First-principles data

Measurements on AuAl2 (Fm-3m) find a volume of 18.00 Å³/atom (diffraction). When purple plague (AuAl2) (Fm-3m) is calculated with PBEsol, the mean atomic volume is 18 Å³ per atom.

When NiCuAl (P3m1, no. 156) is calculated with LDA+SOC, the electronic density of states near the Fermi level (within about 0.2 eV) is 0.519 states/eV per atom and the mean Fermi velocity ⟨vF⟩ is 5.003 10⁵ m/s.

We ran PBE+D3 on MgZn2O3 (P3m1, no. 156) (ε_[0001] = +1%, uniaxial) (remark: doubtful: the cell isn't fully relaxed) and found that its energy difference ΔE with respect to the unstrained lattice is 0.835 meV per atom and its tension-positive uniaxial stress is 1.624 GPa.

Experiment gives ZnO (wurtzite, P63mc) at ambient pressure a band gap of 3.4 eV (300 K). We ran PBEsol on wurtzite ZnO (P63mc) (at 8 GPa) and found that its theoretical Eg (direct) is 0.789 eV.